DFT results

When ScTiAl₄ [F4̄3m] is calculated with HSE, the bulk modulus B is 107 GPa. As measured, unstrained BaO (Fm-3m) has an electronic permittivity of 4 (298 K) and a refractive index of 1.98 (at 589 nm, made by fusion). We ran r²SCAN on rocksalt BaO [Fm3̄m] (+2.4% equibiaxial strain in (001)) and found that its direction-averaged optical dielectric constant is 3.855, its polarization-averaged long-wavelength refractive index is 1.963 and its n_e − n_o is 0.026. When ZnIn [P6₃/mmc] is calculated with r²SCAN, the N(E) within ~0.2 eV of E_F is 0.290 states/eV per atom, the mean Fermi speed is 12.58 10⁵ m/s, the orientationally averaged unscreened plasma frequency is 8.279 eV, the Drude ħω_p (ab-plane component) is 8.345 eV, the Drude plasma frequency for light polarized along c is 8.143 eV and the (ρλ)_avg over directions is 10.04 10⁻¹⁶ Ω m². We ran GGA-PBEsol on B₂Ga₂Al₃Sb₇ [R3m] and found that its bulk modulus B is 60 GPa. When Mo₅S₆Se₄ [Cm] is calculated with DSH, the theoretical band gap is 1.40 eV. In the lab, unstrained BN (F-43m) shows a volume of 5.91 Å³/atom (diffraction). When BN [P-6m2] (-1.5% uniaxial strain along [1-100]) is calculated with r2SCAN+rVV10, the volume per atom is 8.7 Å^3/atom. When K4SiGeAs4 [I222] is calculated with ωB97X, the theoretical smallest valence-to-conduction band gap at the same k-point is 6.085 eV. When LaIrPt [Imma] is calculated with LDA, the N(E) within ~0.2 eV of E_F is 0.645 states/eV per atom. When NbZr₃C₄ [Pmmm] (fixed NbTi₃C₄ cell) is calculated with LDA, the N(E) within ~0.2 eV of E_F is 0.233 states/eV per atom. We ran HISS on Co2N [Pnnm] (+5.4% shear strain between [010] and [100]) (remark: doubtful: it relaxed to a cell whose proportions differ from the given one's by over 8%) and found that its theoretical band gap is 0.00 eV. We ran HSE on Mn5Ge [P-3m1] and found that its theoretical band gap is 0.00 eV. We ran MGGAC on BaPbTe₂ [R3m] and found that its theoretical band gap is 2.16 eV. We ran r²SCAN on Nb₂VMo [Fm3̄m] and found that its volume per atom is 16.2 Å^3/atom. When In₂SnBi₂ [C2/m] (-1% equibiaxial strain in (100)) is calculated with GGA-PBEsol, the volume per atom is 28.1 Å^3/atom. We ran r²SCAN on In₃Al₂AsSb₄ [R3m] (+2% equibiaxial strain in (101̄0)) and found that its lowest optical-branch frequency at the BZ center (negative for an imaginary mode) is 29.54 1/cm. When LuVN₂ [P6₃/mmc] is calculated with HISS, the volume per atom is 10.5 Å^3/atom. We ran GW (G0W0@r2SCAN) on Cu₂CdSiSe₂Te₂ [C2] and found that its theoretical band gap is 0.98 eV. When RhCuAl₆ [P4/mmm] is calculated with HSE (remark: doubtful: it includes the strain energy of another functional's geometry), the formation energy is -0.31 eV per atom. When Ba₂SbH [P4/nmm] is calculated with HSE, the theoretical smallest valence-to-conduction band gap at the same k-point is 1.169 eV. When Y4HfZrZn6 [C2/m] is calculated with WC (remark: doubtful: it includes the strain energy of another functional's geometry), the energy relative to the composition-weighted average of Y₂ZrZn₃ and Y₂HfZn₃ in their P3̄m1 forms is -0.287 meV atom⁻¹. When LuPdCuSn [F4̄3m] is calculated with r²SCAN, the lowest optical-branch frequency at the BZ center (negative for an imaginary mode) is 94.09 1/cm. When Lu4C2SbAs [P-6m2] is calculated with GGA-PBEsol, the lowest optical-branch frequency at the BZ center (negative for an imaginary mode) is 47.31 1/cm. We ran r²SCAN on Na₂CuTaS₄ [I4̄2m] (remark: without LO-TO splitting) and found that its highest-frequency Γ mode without LO–TO splitting is 426 1/cm. When In₂NBi [P4/nmm] is calculated with MACE-MPA-0 (machine-learned potential), the volume per atom is 22.6 Å^3/atom.